First-principles data

Calculations on cubic BaO3Sn [Pm-3m, no. 221] with PBEsol yield a formation energy from the elements of -2.3 eV/atom.

With PBEsol, we obtain for NiSi3TiZr [Amm2, no. 38] a mean atomic volume of 15 Å^3/atom.

Calculations on C14 Co2Ta [P63/mmc, no. 194] (spins alternating (11-20) planes) with PBE yield a net magnetization of 0.0 Bohr magnetons per atom.

With WC, we obtain for AlO4P [I-4, no. 82] a mean atomic volume of 16 Å^3/atom. In the lab, it shows a volume of 12.94 Å³/atom (diffraction).

With PBE, we obtain for ordered TaGa0.5Al0.5 [Pmmm, no. 47] a theoretical VBM–CBM gap of 0.0 eV.

With PBE+D3, we obtain for AlGaIn2O6 [R3, no. 146] a reciprocal of the direction-averaged inverse hole effective mass of 1.950 m₀.

With PET-MAD-S 1.6 (machine-learned potential), we obtain for Nb2O6SrTa [Amm2, no. 38] (-3% biaxial strain in the (100) plane) a mean atomic volume of 12 Å^3/atom.

With PBE, we obtain for smithsonite (CO3Zn) a minimum optical phonon frequency ω_min at the Γ point (imaginary modes negative) of 140.2 cm⁻¹, a mean clamped-ion dielectric constant of 3.415, a zero-frequency electronic refractive index (directional average) of 1.848 and a birefringence Δn (n_e − n_o) of -0.255. In the lab, it shows a refractive index of 1.7 and a size of the birefringence of 0.23 (smithsonite, at 589 nm).

Calculations on BSb [P-6m2] with LDA (remark: doubtful: it includes the strain energy of another functional's geometry) yield a formation energy from the elements of 0.9 eV/atom.

With PBEsol, we obtain for FeNi2 [Fmmm, no. 69] a net magnetization of 1.3 Bohr magnetons per atom. Measurements on FeNi2 (alloy, Fm-3m) find a saturation moment per atom of 1.444 μB (2 K, SQUID).

Calculations on MgSiN2 [R3m] with PBE+D4 yield a mean atomic volume of 11 Å^3/atom.

Calculations on O4TaV [P21/c, no. 14] (on the lattice of TaNbO4) with PBEsol yield a near-Fermi-level density of states (DOS, window half-width ≈ 0.4 eV) of 0.376 states/eV per atom and a degree of spin polarisation around E_F of 88.63 %.

With PET-OMAD-S (machine-learned potential), we obtain for K2O6TaV [Fm-3m, no. 225] (remark: without LO-TO splitting) a maximum zone-center phonon frequency (no LO-TO splitting) of 865 cm⁻¹.

With PBE, we obtain for C2SiW [P3m1, no. 156] a unit cell dimension a of 3.104 angstrom, a lattice parameter c of 11.17 angstrom, a ρ_calc of 8.408 g/cm3, an average nearest-neighbor distance of 1.935 angstrom, a d_min(Si–first shell) of 1.890 angstrom and a largest Si–ligand distance in the first coordination shell of 1.932 angstrom.

Calculations on BrCl5K2Os [I4mm, no. 107] (-3% biaxial strain in the (001) plane) with PBE yield a theoretical VBM–CBM gap of 0.0 eV.

Calculations on Ni6TlIn3 [P63/mmc] with PBE yield a unit cell dimension a of 5.282 angstrom and a lattice parameter c of 13.03 angstrom.

Calculations on InGaN2 [P3m1] with HSE06@PBE yield a theoretical VBM–CBM gap of 1.1 eV. In the lab, In0.5Ga0.5N (alloy, wurtzite, P63mc) shows a band gap of 1.75 eV (film, 295 K, optical absorption).

With SevenNet-l3i5 (machine-learned potential), we obtain for AuMn3Zn2 [P-3m1, no. 164] a G_Hill of 26.47 GPa, a Young's modulus E in the Hill approximation of 73.53 GPa, an elastic constant C11 of 169.2 GPa, an elastic constant C12 of 89.83 GPa, an elastic constant C13 of 69.11 GPa and an elastic constant C33 of 200.0 GPa.

With PET-OMAD-S (machine-learned potential), we obtain for w-BN [P63mc] (+3% uniaxial strain along [11-20], other dimensions held) an E(ε) − E(0) of 13.74 meV per atom and a uniaxial stress σ (positive in tension) of 24.05 GPa.

Calculations on TiTaS4 [Cmmm] with PBEsol yield a near-Fermi-level density of states (DOS, window half-width ≈ 0.2 eV) of 0.479 states/eV per atom.

With HSE06, we obtain for PrBi2O4I [P4/mmm] (at 16 GPa) a largest local spin magnetic moment μ_spin of 1.899 μB.

With PBEsol, we obtain for GeI3Na [R3m, no. 160] an electron band mass of 0.17 m₀.

Calculations on F6KV [P42/mcm, no. 132] with PBE+U yield a mean atomic volume of 17 Å^3/atom.

Calculations on ordered Ga0.5Al0.5N [P3m1, no. 156] with HSE06@PBE yield a theoretical VBM–CBM gap of 3.5 eV.